DFT results

cubic calcium titanium trioxide (#221) by LDA => volume per atom 11 Å³ per atom [measured: CaTiO3 (Pnma): volume = 11.17 Å³/atom (diffraction)]
In3AlP4 (#156) by PBEsol => volume per atom 24 Å³ per atom
rutile-type ZrO2 (P42/mnm) by PET-MAD-S 1.6 (machine-learned potential) => bulk modulus K 206 GPa [measured: ZrO2 (phase not stated): bulk modulus = 212 GPa]
V13Co3 (P4/mmm) by MACE-MPA-0 (machine-learned potential) => volume per atom 13 Å³ per atom
B2 AlIr by LDA => theoretical bandgap 0.0 eV
GeSi5C5Sn (Cm) by r2SCAN (remark: doubtful: it includes the strain energy of another functional's geometry) => ΔHf 0.2 eV per atom
zinc-blende GaBi (F-43m), -3% biaxial strain in the (110) plane, other dimensions held by r2SCAN => theoretical bandgap 0.0 eV
Zn5S2Se2Te (#119), +3% strain along [001], no Poisson relaxation by LDA => theoretical bandgap 0.9 eV
SiO2 (silicon(IV) oxide) (#180), biaxially strained by +2.4% in the (0001) plane, cell otherwise fixed by PBE (remark: without LO-TO splitting) => highest optical phonon frequency at Γ 1105 cm⁻¹ [measured: unstrained SiO2 (rutile (stishovite), P42/mnm): highest zone-centre phonon = 967 cm⁻¹ (Raman scattering)]
wurtzite gallium monophosphide (#186), biaxially strained by +4.5% in the (11-20) plane, cell otherwise fixed by PBEsol => mean NN distance 2.402 Å, shortest Ga–neighbor distance in the first coordination shell 2.402 Å, maximum first-shell bond length around gallium 2.458 Å
WMn (#166) by MACE-MPA-0 (machine-learned potential) (remark: not the ground state) => relative energy E_rel (reference: Cmmm structure) 235.2 meV atom⁻¹
GeSe (germanium(II) selenide), 2D form, both in-plane lattice constants changed by +1.5% by PBE => ionization potential 4.8 eV
LaTi2TaO8 (#119) by PBE => volume per atom 13 Å³ per atom
Ba3HfTi2O9 (#35) by r2SCAN => electron band mass 0.72 m_0
SnGeSi6 (#160) by r2SCAN => lowest zone-centre optic mode frequency (negative when imaginary) 96.36 cm⁻¹
BaK2S2 (#164), fixed BaAg2S2 cell by PBEsol => bulk modulus K 102 GPa
InAl5P6 (#156) by MACE-MPA-0+D3(BJ) (machine-learned potential) => lowest zone-centre optic mode frequency (negative when imaginary) 46.54 cm⁻¹
SnSi4Ge5 (#119) by PBEsol => ΔHf 0.1 eV per atom
In4TeSe2S (#8) by MACE-MPA-0 (machine-learned potential) => ΔHf -0.4 eV per atom
V4GaSe8 (#216), fixed V4GaS8 cell by PBEsol => theoretical bandgap 0.0 eV [measured: unstrained V4GaSe8 (cubic lacunar spinel, F-43m): band gap = 0.17 eV (single crystal, 300 K, infrared reflectivity)]
AgCuHgI4 (#16), biaxial ε∥ = +0.8%, (100) plane by PBE => lowest zone-centre optic mode frequency (negative when imaginary) 27.04 cm⁻¹
GeSi2 (#12), biaxial ε∥ = -3%, (001) plane by PBEsol => maximum first-shell bond length around germanium 2.389 Å, strain perpendicular to the (001) plane 1.450 %
galena (lead sulphide), biaxial ε∥ = -1%, (001) plane by PBE (remark: without LO-TO splitting) => highest optical phonon frequency at Γ 72 cm⁻¹ [measured: unstrained PbS (Fm-3m): highest zone-centre phonon = 65 cm⁻¹ (at 300 K)]
CoNi3Ge4 (Pm) by PBE => electronic density of states near the Fermi level (within about 0.2 eV) 0.339 states/eV per atom
Fe3CoPt3Ni5 (#47), shear strain of +1.5% between the [001] and [100] directions by PBEsol => electronic density of states near the Fermi level (within about 0.4 eV) 0.894 states/eV per atom, degree of spin polarisation around EF -49.30 %, maximum site-projected spin moment 2.966 μB, energy relative to the unstrained structure 1.261 meV atom⁻¹, shear stress σs 2.233 GPa
alpha-titanium, uniaxial strain ε = +2.25% along [0001] by EAM (force field) => lowest zone-centre optic mode frequency (negative when imaginary) 137.5 cm⁻¹
CdI2, sheet by PBEsol+D3 => ionization potential 6.2 eV
Ga2PAs (#156) by GFN1-xTB (tight binding) (remark: without LO-TO splitting) => highest optical phonon frequency at Γ 301 cm⁻¹
ZrCl4 (zirconium chloride) (#13), +2.4% strain along [100], no Poisson relaxation by PBE+D3(BJ) (remark: without LO-TO splitting) => highest optical phonon frequency at Γ 394 cm⁻¹
Sc2In3BN6 (#8) by PBE => lattice constant a 12.27 Å, unit-cell edge length b 3.515 Å, lattice constant c 7.811 Å, density 5.317 g/cc, mean NN distance 1.951 Å, angle β between the conventional lattice vectors a and c 101.1 deg
wurtzite beryllium monosulfide by LDA => mh* (harmonic average over directions) 0.570 m_0
ZnSeO4 (zinc selenate) (#63) by PBE0@PBE => theoretical bandgap 4.5 eV